First-principles data

Calculations on CdCl2 (R-3m, #166) (+1.5% biaxial strain in the (0001) plane, other dimensions held) with rev-vdW-DF2 yield a calculated minimum vertical band gap of 3.318 eV. In experiments on unstrained CdCl2 (R-3m), the band gap is 6.4 eV (single crystal, near-normal-incidence reflectance).
Calculations on AuIn2 (Fm-3m, #225) with DFT-PBEsol yield an electronic density of states near the Fermi level (within about 0.2 eV) of 0.347 states/eV per atom, a mean Fermi speed of 11.42 10⁵ m/s and a m.p. of 718.1 K. In experiments on it, the melting point is 817 K.
With DFT-PBEsol, we obtain for VN (P6_3mc, #186) an elastic-constant Debye temperature T_D of 527.9 K. In the lab, VN (B1, Fm-3m) shows a Debye temperature of 420 K (calorimetric, computed per mole of metal atoms, not per mole of all atoms, low-temperature specific heat).
With MACE-MPA-0 (machine-learned potential), we obtain for Hf3ZrO8 (P-1) (P-1 order with 46% unlike pairs) a K_0 of 203 GPa.
With SevenNet-l3i5 (machine-learned potential), we obtain for TiAl3N4 (P-43m, #215) an atomic volume of 11.2 Å3/atom.
Calculations on alpha-CsCl (+0.75% biaxial strain in the (110) plane) with GW (G₀W₀@PBE) yield a calculated minimum vertical band gap of 7.436 eV. In experiments on unstrained CsCl (Pm-3m), the band gap is 8.0 eV.
Calculations on SiGe5N8 (I-4, #82) (+0.75% biaxial strain in the (001) plane) with LAK (remark: doubtful) yield a hole effective mass m_h* harmonically averaged over directions of 1.528 m₀.
With DFT-PBE, we obtain for ZrSiC2 (P3m1, #156) (-2% biaxial strain in the (0001) plane) an E(ε) − E(0) of 10.91 meV per atom and an average in-plane normal stress (+ tensile, − compressive) of -6.591 GPa.
With DFT-r2SCAN, we obtain for thiospinel Co3S4 (+2% biaxial strain in the (001) plane) a calculated VBM–CBM gap of 0.00 eV.
With DFT-PBE, we obtain for Ag6GaBi (Pmm2, #25) (-0.75% biaxial strain in the (001) plane) a lattice parameter along the a axis of 3.141 angstrom, a unit-cell edge length b of 9.568 angstrom, a cell length c of 5.245 angstrom, a volumetric mass density of 9.754 g/cm^3, an average nearest-neighbor distance of 2.917 angstrom and a smallest first-neighbour distance of gallium of 3.002 angstrom.
Calculations on CuGaO2 (R3m, #160) with DFT-PBE yield an electronic density of states near the Fermi level (within about 0.2 eV) of 0.356 states/eV per atom and a mean Fermi speed of 1.808 10⁵ m/s.
With DFT-PBEsol, we obtain for ScTaH2 (Pmmm, #47) an E_f of -0.41 eV per atom.
Calculations on In3Al2N5 (R3m) with HSE03 yield a calculated VBM–CBM gap of 1.21 eV. In experiments on Al0.40In0.60N (alloy, P63mc), the optical gap is 2.3 eV (film, 298 K, apparent gap, high residual carrier concentration, optical transmittance).
With DFT-r2SCAN, we obtain for GeSiN2O (P2_1, #4) (+1.5% biaxial strain in the (100) plane, other dimensions held) a conduction-band effective mass of 0.41 m₀.
Calculations on SnSi4CGe4 (R3m, #160) with DFT-r2SCAN yield a calculated VBM–CBM gap of 0.00 eV.
With PBEsol+U, we obtain for HfZrSi2N4O2 (P1, #1) a calculated minimum vertical band gap of 2.898 eV.